First-principles data

With r2SCAN, we obtain for Lu₂MgGeO₆ in R3 a total (electronic + ionic) dielectric constant of 13.4.
Calculations on RbO₂Cl in Cmcm (biaxial ε_∥ = -1%, (001) plane) with PBEsol yield a total (electronic + ionic) dielectric constant of 6.6.
Calculations on In₃Sc₂AlN₆ in P3m1 with PBEsol yield a total (electronic + ionic) dielectric constant of 38.3.
With PBEsol, we obtain for CdS in R3m (remark: doubtful) a total (electronic + ionic) dielectric constant of 9.8. In experiments on CdS (P63mc), the static permittivity is 9.53 (single crystal, SAW substrate).
Calculations on In₂CN₂O₂ in P6₃/mmc with r2SCAN yield a total (electronic + ionic) dielectric constant of 18.6.
Calculations on TaLi₇O₆ in R3 with PBEsol yield a total (electronic + ionic) dielectric constant of 13.0.
Calculations on KLaIn2Br6 in R3 with PBEsol yield a total (electronic + ionic) dielectric constant of 10.9.
With r2SCAN+D4, we obtain for KNa2CdH5 in Immm a total (electronic + ionic) dielectric constant of 14.2.
With PBEsol, we obtain for GaZn₂NaO₄ in I-42m a total (electronic + ionic) dielectric constant of 7.9.
Calculations on Sr3Al2As4 in C2/c with r2SCAN+D3(BJ) yield a total (electronic + ionic) dielectric constant of 15.1.
Calculations on RaSr2Se3 in P-3m1 (+1% biaxial strain in the (11-20) plane) with r2SCAN yield a total (electronic + ionic) dielectric constant of 11.6.
Calculations on AlInSc₂N₄ in Cmmm with PBEsol (remark: doubtful) yield a total (electronic + ionic) dielectric constant of 46.4.
Calculations on SnZn₂SiN₄ in I-4 (biaxial ε_∥ = -2%, (001) plane) with r2SCAN+D3(BJ) yield a total (electronic + ionic) dielectric constant of 10.1.
With r2SCAN, we obtain for Pb₂O₃ in P2₁/c a total (electronic + ionic) dielectric constant of 26.0. In the lab, it shows a static permittivity of 15 (powder, 300 K, dielectric measurement).
With PBEsol, we obtain for B₂PAs in I-42d (ε = -4.5% along [110], all other strain components zero) (remark: doubtful) a total (electronic + ionic) dielectric constant of 9.9.
With r2SCAN, we obtain for TiSi₂C₃ in P3m1 a total (electronic + ionic) dielectric constant of 16.0.
Calculations on Ca₄RbKCs₂Sb₄ in I4mm with LDA yield a total (electronic + ionic) dielectric constant of 12.0.
Calculations on KSbO₂ in C2/c with PBEsol yield a total (electronic + ionic) dielectric constant of 10.7.
With PBEsol, we obtain for IrSrRbH₆ in F-43m (at the lattice parameters of CsSrIrH₆) a total (electronic + ionic) dielectric constant of 11.9.
With PBEsol, we obtain for ScLaNa₂SeS₃ in Pm a total (electronic + ionic) dielectric constant of 18.0.
Calculations on AlHg₂LiSe₄ in I-4 (biaxial ε_∥ = +3%, (110) plane) with r2SCAN (remark: doubtful) yield a total (electronic + ionic) dielectric constant of 15.5.
With r2SCAN, we obtain for KFrCl₂ in R-3m a total (electronic + ionic) dielectric constant of 5.5.
With PBEsol, we obtain for ZnBeSe₂ in Pna2₁ (under 3 GPa pressure) a total (electronic + ionic) dielectric constant of 8.7.
With r2SCAN, we obtain for half-Heusler TiPtGe in F-43m (+3% biaxial strain in the (110) plane, other dimensions held) a total (electronic + ionic) dielectric constant of 24.6.